Simulation summary

C10H6S2 (P-1), on the lattice of C10H6Se2 by HSE06+D3 -> nearest-neighbor distance averaged over all atoms 1.221 Å, average nearest-neighbor distance at the 2-coordinate S site 1.724 Å
C54 TiSi2 (Fddd), +0.75% shear strain between [100] and [001] by HSE06 -> calculated energy gap 0.0 eV; vs expt.: unstrained TiSi2 (face-centred orthorhombic, Fddd): band gap = 0 eV (a metal, no gap)
Ge3Sn (Fm-3m) by LAK -> calculated energy gap 0.0 eV
Cs4KCuO2Te (P4/mmm) by LAK -> V/N 37 Å3/atom
CuCd2GaS4 (Pmn21) by PET-OMat-S (machine-learned potential) (remark: without LO-TO splitting) -> highest Γ-point phonon frequency 330 cm^-1
NiAl3 (Pmmm), -2.4% biaxial strain in the (010) plane, other dimensions held by r²SCAN -> nearest-neighbor distance averaged over all atoms 2.573 Å, minimum first-shell distance around Ni 2.588 Å, distance from Ni to its farthest first-shell neighbor 2.699 Å
MnPtZn2 (I4/mmm), at 3 GPa by r²SCAN+rVV10 -> V/N 14 Å3/atom
CsPbBr3 (P4/mbm), -3% uniaxial strain along [001] by TASK -> calculated Eg (direct) 3.146 eV
TlVBr6 (F-43m) by r²SCAN -> V/N 33 Å3/atom
IrAl8 (I4/mmm), -0.75% biaxial strain in the (110) plane by PET-OMAD-S (machine-learned potential) -> V/N 15 Å3/atom
Ag2Te2O7 (Imma) by r²SCAN -> distance from Ag to its farthest first-shell neighbor 2.803 Å
TiNbN (P4/nmm) by RPA@r²SCAN -> ΔEf -1.1 eV atom⁻¹
SrAuBi (R3m) by PET-MAD-S 1.6 (machine-learned potential) -> ΔEf -0.8 eV atom⁻¹
C14H12F12I2N2 (P-1), at 4 GPa by r²SCAN+D3(BJ) -> V/N 10 Å3/atom; vs expt.: C14H12F12I2N2 (P-1) at ambient pressure: volume = 12.08 Å³/atom (90 K, diffraction)
TiTaWCo (F-43m) by rSCAN -> ΔEf -0.1 eV atom⁻¹
Ni2W2Si3Ge (P4mm) by MACE-MPA-0 (machine-learned potential) (remark: doubtful: the cell is unstable against strain in DFT) -> incompressibility 202 GPa